NiPS3 (C2/m)
functional: MS2
mean atomic volume: 20 Å³/atom

hexagonal Laves phase LaOs2
functional: LAK
mean atomic volume: 20 Å³/atom
expt.: LaOs2 (Fd-3m): volume = 19.29 Å³/atom (diffraction)

TmAu3 (Pmmn)
functional: OFR2
mean atomic volume: 19 Å³/atom
expt.: volume = 18.83 Å³/atom (diffraction)

B2 RhGa (Pm-3m)
functional: rVV10
mean atomic volume: 14 Å³/atom
expt.: volume = 13.55 Å³/atom (diffraction)

CeRhIn5 (P4/mmm)
functional: B3LYP
mean atomic volume: 25 Å³/atom

hemimorphite (Zn4Si2O7(OH)2·H2O)
functional: optB88-vdW
mean atomic volume: 12 Å³/atom
expt.: volume = 11.48 Å³/atom (diffraction)

orthorhombic rhodium germanide
functional: revTPSS
mean atomic volume: 15 Å³/atom
expt.: volume = 15.01 Å³/atom (diffraction)

spinel zinc chromite
functional: SCAN
mean atomic volume: 10 Å³/atom
expt.: volume = 10.32 Å³/atom (298 K, diffraction)

C15 LuFe2 (Fd-3m)
functional: AM05
mean atomic volume: 14 Å³/atom

RhAs3 (Im-3)
functional: rVV10
mean atomic volume: 20 Å³/atom
expt.: volume = 18.86 Å³/atom (diffraction)

C15 ZrMo2 (Fd-3m)
functional: PBEsol
mean atomic volume: 18 Å³/atom
expt.: volume = 18.36 Å³/atom (diffraction)

β-sodium ferrite
functional: AM05
mean atomic volume: 13 Å³/atom
expt.: volume = 13.60 Å³/atom (diffraction)

rock-salt CsF (Fm-3m)
functional: B3LYP
mean atomic volume: 29 Å³/atom
expt.: volume = 27.11 Å³/atom (diffraction)

CeVO4 (I41/amd)
functional: rev-vdW-DF2
mean atomic volume: 14 Å³/atom
expt.: volume = 14.83 Å³/atom (diffraction)

AlI3 (aluminium iodide) (P21/c)
functional: revPBE
remark: it relaxed far from the starting structure
mean atomic volume: 87 Å³/atom
expt.: volume = 41.17 Å³/atom (diffraction)

A15 Cr3Ir
functional: BLYP
mean atomic volume: 13 Å³/atom
expt.: volume = 12.71 Å³/atom (diffraction)

CrB-type scandium monosilicide
functional: r2SCAN+D3
mean atomic volume: 18 Å³/atom

zircon (ZrSiO4)
functional: vdW-DF-cx
mean atomic volume: 11 Å³/atom
expt.: volume = 10.95 Å³/atom (diffraction)

C15 YFe2 (Fd-3m)
functional: r2SCANh
mean atomic volume: 17 Å³/atom

covellite copper monosulfide (P63/mmc)
functional: r2SCAN+D4
mean atomic volume: 17 Å³/atom
expt.: volume = 16.97 Å³/atom (diffraction)

ZrSiS (zirconium silicon sulfide) (P4/nmm)
functional: vdW-DF3-opt2
mean atomic volume: 17 Å³/atom
expt.: volume = 16.95 Å³/atom (diffraction)

rock-salt SrO (Fm-3m)
functional: PET-MAD (a learned potential that was trained on r2SCAN), at its own relaxed structure and not DFT's
mean atomic volume: 17 Å³/atom
expt.: volume = 14.99 Å³/atom (diffraction)

alpha-KHF2 (I4/mcm)
functional: revTPSS
mean atomic volume: 14 Å³/atom
expt.: volume = 13.68 Å³/atom (diffraction)

ZrSnS3 (Pnma)
functional: PBE0
mean atomic volume: 25 Å³/atom
expt.: volume = 23.63 Å³/atom (295 K, diffraction)